Simulation summary

With r2SCAN+rVV10, we obtain for Al2S2IBr (space group Cm) a calculated E_g^dir of 2.26 eV and a calculated band gap with SOC of 2.19 eV.
Calculations on KLiSnF4 (space group P21/m) with HSE06 hybrid DFT yield a calculated E_g^dir of 4.22 eV, a calculated band gap with SOC of 3.92 eV and a calculated direct band gap with SOC of 4.21 eV.
Calculations on LiSr2AtO6 (space group C2/m) with HSE06 hybrid DFT yield a calculated E_g^dir of 2.82 eV, a calculated band gap with SOC of 2.85 eV and a calculated direct band gap with SOC of 2.88 eV.
With HSE06 hybrid DFT, we obtain for UBr2Cl2 (space group C2/m) a calculated E_g^dir of 2.96 eV.
Calculations on Rb3Ac3HfO8 (space group R-3m) with HSE06 hybrid DFT yield a calculated E_g^dir of 3.84 eV, a calculated band gap with SOC of 3.56 eV and a calculated direct band gap with SOC of 3.56 eV.
With HSE06 hybrid DFT, we obtain for Ag2NiScF7 (space group Imm2) a calculated E_g^dir of 4.07 eV.
With HSE06 hybrid DFT, we obtain for SrCu2S2 (space group Pnma) a calculated E_g^dir of 1.98 eV and a calculated band gap with SOC of 1.98 eV.
With HSE06 hybrid DFT, we obtain for Cs2HgGeTe4 (space group I-42m) a calculated E_g^dir of 1.61 eV, a calculated band gap with SOC of 0.91 eV and a calculated direct band gap with SOC of 1.55 eV.
Calculations on C20H20Cl2N2O4 (space group P-1) with HSE06 hybrid DFT yield a calculated E_g^dir of 2.65 eV and a calculated band gap with SOC of 2.65 eV.
With HSE06 hybrid DFT, we obtain for Na3Li3CdCl8 (space group R-3m) a calculated E_g^dir of 5.63 eV and a calculated band gap with SOC of 5.63 eV.
With HSE06 hybrid DFT, we obtain for BiMnPtO6 (space group P42nm) a calculated E_g^dir of 1.03 eV.
Calculations on Na2Mo3Te3O16 (space group C2) with HSE06 hybrid DFT yield a calculated E_g^dir of 3.80 eV, a calculated band gap with SOC of 3.68 eV and a calculated direct band gap with SOC of 3.79 eV. In experiments on it, the band gap is 2.95 eV.